DFT results

MgHgSn2As3P (P1, triclinic), +1.5% (001) biaxial strain by PBEsol -> cell volume per atom 27 Å^3/atom
Y4Te5Se3 (Fmm2, orthorhombic) by r2SCAN -> cell volume per atom 27 Å^3/atom
Ta2Ni (Fmmm, orthorhombic) by PBEsol -> cell volume per atom 15 Å^3/atom [experimental value: Ta2Ni (I4/mcm): volume 15.69 Å³/atom (diffraction)]
HfTiNb8 (Cmmm, orthorhombic), +4.5% (010) biaxial strain by r2SCAN -> cell volume per atom 19 Å^3/atom
Ti3Pd5 (P4/mmm), -0.8% biaxial strain in the (110) plane by MEAM (force field) -> cell volume per atom 15 Å^3/atom
Y6Zn3HgIn2 (I4mm, tetragonal) by r2SCAN -> cell volume per atom 24 Å^3/atom
Ca3SrNb2O9 (P-3m1, trigonal) by r2SCAN+rVV10 -> cell volume per atom 15 Å^3/atom
BiSb3Te4S2 (Pm, monoclinic) by MACE-MPA-0+D3(BJ) (machine-learned potential) -> cell volume per atom 30 Å^3/atom
NaAu2AlF6 (R-3) by MS-B86bl -> cell volume per atom 14 Å^3/atom
Sn4Se7S (R3m) by SCAN+rVV10 -> cell volume per atom 26 Å^3/atom
vanadium diselenide (Pbca, orthorhombic) by HSE06 (remark: doubtful: it relaxed to a cell whose proportions differ from the given one's by over 8%) -> cell volume per atom 19 Å^3/atom
Mg2CdSc6In3 (C2/m, monoclinic), +1.2% (100) biaxial strain by PBEsol -> cell volume per atom 22 Å^3/atom
Ga2Se2Te (I41md), +0.5% uniaxial strain along [001] by r2SCAN -> cell volume per atom 29 Å^3/atom [experimental value: unstrained Ga2Se2Te (I41md): volume 28.26 Å³/atom (diffraction)]
MgIn2HfO6 (R3, rhombohedral) by HSE06 -> cell volume per atom 12 Å^3/atom
YInCO (P63mc, hexagonal) by PBEsol -> cell volume per atom 15 Å^3/atom
Nb3CN2 (Amm2, orthorhombic) by PBEsol -> cell volume per atom 11 Å^3/atom
Ga2BNAs2 (Cm, monoclinic) by PBEsol -> cell volume per atom 16 Å^3/atom
Sc2Mn2RuSn (C2/m, monoclinic) by PBEsol -> cell volume per atom 16 Å^3/atom
La2RhPd (P4/mmm) by PBEsol -> cell volume per atom 23 Å^3/atom
BiGeTe2 (R-3m) by optB86b-vdW -> cell volume per atom 30 Å^3/atom
LiIr (P-6m2) by OFR2 -> cell volume per atom 13 Å^3/atom [experimental value: volume 13.36 Å³/atom (diffraction)]
CuGa3As2Se2 (P-4m2), at 1.5 GPa by PET-MAD-S 1.6 (machine-learned potential) -> cell volume per atom 22 Å^3/atom
chalcopyrite copper gallium telluride, +1.5% uniaxial deformation along [110] by PBEsol -> cell volume per atom 27 Å^3/atom
InCu (P63/mmc, hexagonal), under an applied pressure of 5 GPa by PET-MAD-S 1.6 (machine-learned potential) -> cell volume per atom 18 Å^3/atom
Zr2S (P63/mmc, hexagonal), -1.5% uniaxial deformation along [0001] by r2SCAN+SOC -> cell volume per atom 20 Å^3/atom
MgInCu (P4/nmm, tetragonal) by r2SCAN+SOC -> cell volume per atom 19 Å^3/atom
HfZrB4 (Pmma, orthorhombic), superlattice period 2 + 2 by r2SCAN -> cell volume per atom 10 Å^3/atom
Y6P3TeSe2 (C2/m, monoclinic) by r2SCAN+D3(BJ) -> cell volume per atom 24 Å^3/atom
MgAgAs-type TiPtGe, -1.5% (110) biaxial strain by TPSS -> cell volume per atom 17 Å^3/atom
SnGeC4 (P3m1, trigonal) by PET-OMAD-S (machine-learned potential) -> cell volume per atom 11 Å^3/atom
AuIn2 (I4/mcm, tetragonal) by r2SCAN+SOC -> cell volume per atom 22 Å^3/atom [experimental value: AuIn2 (Fm-3m): volume 22.91 Å³/atom (diffraction)]
Zr3NiCu2Al3 (P-62m, hexagonal) by r2SCAN -> cell volume per atom 16 Å^3/atom